[PBEsol] Mn3PtTe4 (manganese platinum telluride) (C2/m, No. 12), moments aligned ferromagnetically: net spin moment = 1.3 Bohr magnetons per atom
[PBEsol] β-manganese dioxide (P4_2/mnm, No. 136), (100) biaxial strain, ε = -1%: net spin moment = 0.0 Bohr magnetons per atom
[r2SCAN] RbFeCl3 (rubidium iron chloride) (P6_3/mmc, No. 194), (0001) biaxial strain, ε = -2%: net spin moment = 0.8 Bohr magnetons per atom
[r2SCAN] NaHg2NiF7 (sodium mercury nickel fluoride) (Imma, No. 74): net spin moment = 0.0 Bohr magnetons per atom
[PBE] Fe3TlTe3 (iron thallium telluride) (P6_3/m, No. 176), +2.4% strain applied along the [0001] axis: net spin moment = 0.9 Bohr magnetons per atom
[PBE] intermetallic MnCoNi6 (P4/mmm, No. 123), (001) biaxial strain, ε = +1.6%: net spin moment = 1.1 Bohr magnetons per atom
[PBE+U] K2MnNiF6 (potassium manganese nickel fluoride) (R3m, No. 160): net spin moment = 0.2 Bohr magnetons per atom
[PBE+D3(BJ)] VPtTe4 (vanadium platinum telluride) (P2/m, No. 10): net spin moment = 0.3 Bohr magnetons per atom
[PBEsol] LaCrO3 (lanthanum chromite) (R-3c, No. 167): net spin moment = 0.0 Bohr magnetons per atom
[LDA] Ba2LaFe3O9 (barium lanthanum iron oxide) (P-3m1, No. 164), uniaxial [11-20] strain of +2%, laterally clamped: net spin moment = 0.6 Bohr magnetons per atom
[PBE+U] LiYV3O8 (lithium yttrium vanadium oxide) (P3m1, No. 156): net spin moment = 0.2 Bohr magnetons per atom
[TPSS] Th2MnN3 (thorium manganese nitride) (C2/m, No. 12): net spin moment = 0.0 Bohr magnetons per atom
[PBEsol] Hf2VRu3Si3 (Amm2): net spin moment = 0.1 Bohr magnetons per atom
[PBE] CrTe2 (chromium ditelluride), freestanding sheet, uniaxial strain of +2% in the sheet plane, transverse to the shortest primitive vector: net spin moment = 0.8 Bohr magnetons per atom
[LDA (VWN)] ordered MnGeSe1.5Te0.5 (Pm, No. 6): net spin moment = 1.2 Bohr magnetons per atom
[r2SCAN] SrV4O8 (strontium vanadium oxide) (C2/m, No. 12): net spin moment = 0.1 Bohr magnetons per atom
[PBEsol] EuPd2Sn2 (P4/nmm): net spin moment = 1.4 Bohr magnetons per atom
[PBE] ordered CoCuIn0.5Al0.5 (P-6m2, No. 187): net spin moment = 0.3 Bohr magnetons per atom
[AM05] VFeC (vanadium iron carbide) (P3m1, No. 156): net spin moment = 0.3 Bohr magnetons per atom
[LDA] Sc2MnS4Cl2 (I4/mmm), +1.5% shear strain between [110] and [001]: net spin moment = 0.3 Bohr magnetons per atom
[HSE06] Cr1 H1 O2 (Pnma, No. 62): net spin moment = 0.8 Bohr magnetons per atom
[PBE] intermetallic Co5Ag6Cu (P3m1, No. 156), (10-10) biaxial strain, ε = -3.6%: net spin moment = 0.7 Bohr magnetons per atom
[WC] BiFeO3 (bismuth ferrite) (R3c, No. 161), (0001) biaxial strain, ε = +1% (remark: not the ground state): net spin moment = 0.6 Bohr magnetons per atom; vs measured: BiFeO3 (perovskite): saturation moment per atom 0.01 μB (in a saturating field, 5 K, weak ferromagnetism of canted antiferromagnet, epitaxial film, SQUID magnetometry)
[r2SCAN+rVV10] TiSiCSn (R3m): net spin moment = 0.1 Bohr magnetons per atom
[PBEsol] B2 Fe5 P1 (I4/mcm, No. 140), under biaxial strain of +4.5% in the (001) plane, other dimensions fixed: net spin moment = 1.2 Bohr magnetons per atom; vs measured: unstrained B2 Fe5 P1 (tetragonal Cr5B3-type, I4/mcm): saturation moment per atom 1.075 μB (single crystal, magnetisation)
[PBE] intermetallic RhCo (R-3m, No. 166) (remark: not the ground state): net spin moment = 1.0 Bohr magnetons per atom
[LAK] ordered MnGa0.5Al0.5Sn (P4mm, No. 99), alternating spin-up and spin-down (001) planes: net spin moment = 0.0 Bohr magnetons per atom
[PW91] intermetallic MnFeCo3Pd3 (Pmmm, No. 47), shear strain of +3% between the [100] and [001] directions: net spin moment = 1.4 Bohr magnetons per atom
[PBE] Ce1 N1 O4 (I4_1/amd, No. 141): net spin moment = 0.2 Bohr magnetons per atom
[r2SCAN] ordered Hf0.5Ti0.5VO4 (Cmm2, No. 35), (010) biaxial strain, ε = +2%: net spin moment = 0.2 Bohr magnetons per atom
[PBEsol] intermetallic PdFe5 (P-6m2, No. 187), same cell size and shape as PdNi5: net spin moment = 2.2 Bohr magnetons per atom
[AM05] cubic chromium nitride (remark: not the ground state): net spin moment = 0.7 Bohr magnetons per atom